{"compound": "CuCd2GaTe4", "space_group": "I-4", "system": "carriers: electrons", "method": "hybrid DFT (HSE06)", "least vertical distance from the electrons' band to the next, near its edge, in HSE06, up to 5 eV [eV]": 1.39}
{"compound": "BiS2", "space_group": "C2/m", "system": "(001) surface", "method": "r²SCAN+rVV10", "semilocal electron affinity [eV]": 3.88, "semilocal ionisation energy [eV]": 5.18}
{"compound": "NaDyO2", "space_group": "C2/c", "method": "DFT (r2SCAN)", "bulk modulus [GPa]": 104}
{"compound": "Dy2Ho2Ir3", "space_group": "I213", "method": "DFT (r2SCAN)", "volume [Å³/atom]": 22}
{"compound": "Pt3Bi4Te2", "space_group": "No. 12", "method": "r²SCAN+D4", "formation energy [eV/atom]": -0.3}
{"compound": "SrGdCuSe3", "space_group": "No. 62", "system": "neutral V_Se center", "method": "r²SCAN+rVV10", "change of the net moment by a vacancy [μB]": 0.00}
{"compound": "Rb2AgAu3I8", "space_group": "No. 15", "method": "r²SCAN+rVV10", "formation energy [eV/atom]": -0.6}
{"compound": "Pd13Sn2", "space_group": "P-1", "method": "DFT (r2SCAN)", "formation energy [eV/atom]": -0.3}
{"compound": "BaY2ZnO5 (210)", "space_group": "No. 62", "method": "DFT (r2SCAN)", "surface energy [J/m2]": 1.2}
{"compound": "Ag2GaBS4 (110)", "space_group": "No. 82", "method": "r²SCAN+rVV10", "surface energy [J/m2]": 0.9}
{"compound": "SrAu2Ga", "space_group": "Pnma", "system": "neutral Ga vacancy, Ga-rich", "method": "DFT (r2SCAN)", "formation energy [eV]": 1.3}
{"compound": "Bi2Mg2Te5", "space_group": "No. 164", "method": "hybrid DFT (HSE06)", "calculated band gap [eV]": 0.9}
{"compound": "V2RuGe", "space_group": "No. 216", "method": "DFT (r2SCAN)", "formation energy [eV/atom]": -0.4}
{"compound": "CuMg2InSe4", "space_group": "No. 8", "method": "DFT (r2SCAN)", "density [g/cm³]": 4.43, "energy above competing phases [meV/atom]": 34, "cohesive energy [eV/atom]": 3.46}
{"compound": "Mn6RhPt", "space_group": "No. 123", "method": "DFT (r2SCAN)", "shear modulus [GPa]": 77, "Young's modulus [GPa]": 192}
{"compound": "CoGa15Si8Te8", "space_group": "No. 5", "method": "r²SCAN+rVV10", "shear modulus [GPa]": 34, "Young's modulus [GPa]": 85}
{"compound": "Bi4WSi5O18", "space_group": "No. 6", "method": "DFT (r2SCAN)", "largest atomic moment [μB]": 0.75, "magnetisation [T]": 0.00, "lead of parallel spins over the best other order [meV per magnetic atom]": -3}
{"compound": "MgFeSiO4", "space_group": "No. 62", "system": "neutral V_Fe center, iron chemical potential at its upper limit", "method": "r²SCAN+U", "formation energy [eV]": 3.2}
{"compound": "MgGeTeO6 (0001)", "space_group": "No. 163", "method": "DFT (r2SCAN)", "ionization energy [eV]": 7.0}
{"compound": "Mo7Cr (12-32)", "space_group": "No. 166", "method": "DFT (r2SCAN)", "work function [eV]": 4.0}
{"compound": "LiSnTe2", "space_group": "No. 15", "method": "DFT (r2SCAN)", "formation energy [eV/atom]": -0.6}
{"compound": "Sc2Ti2O7", "space_group": "No. 227", "method": "hybrid DFT (HSE06)", "calculated least direct gap [eV]": 4.08, "density [g/cm³]": 4.23, "energy above competing phases [meV/atom]": 102}
{"compound": "TiV3C2", "space_group": "No. 8", "system": "ISPIN = 1", "method": "DFT (r2SCAN)", "volume [Å³/atom]": 11}
{"compound": "Sc2Zr3N4", "space_group": "No. 164", "system": "S_i center", "method": "DFT (r2SCAN)", "change of the cell's net moment with one S atom added [μB]": -3.7}
{"compound": "GdCuPb", "space_group": "No. 194", "method": "DFT (r2SCAN)", "volume [Å³/atom]": 23}
{"compound": "Hf2CN (10-14)", "space_group": "No. 166", "method": "DFT (r2SCAN)", "adsorption energy of whole N2 in r2SCAN [eV]": -0.38}
{"compound": "SiSe", "space_group": "Cmc21", "system": "(010) surface", "method": "r²SCAN+rVV10", "semilocal electron affinity [eV]": 4.03, "semilocal ionisation energy [eV]": 4.87}
{"compound": "Ta3W5 (111)", "space_group": "No. 229", "method": "DFT (r2SCAN)", "surface energy [J/m2]": 3.7}
{"compound": "zinc-blende MgO", "method": "DFT (r2SCAN)", "shear modulus [GPa]": 51, "Young's modulus [GPa]": 134, "experimental value": "MgO (Fm-3m): Young's modulus = 310 GPa (at room temperature, on a single crystal); MgO (phase not stated): shear modulus = 132 GPa (100 K, isotropic average)"}
{"compound": "epsilon-Ti2N (210)", "system": "slab: large", "method": "DFT (r2SCAN)", "adsorption energy of F by r2SCAN [eV]": -3.098}
{"compound": "Ca3Au4In7", "space_group": "C2/m", "method": "DFT (r2SCAN)", "volume [Å³/atom]": 24}
{"compound": "HfCo3Si2", "space_group": "No. 12", "method": "DFT (r2SCAN)", "bulk modulus [GPa]": 193}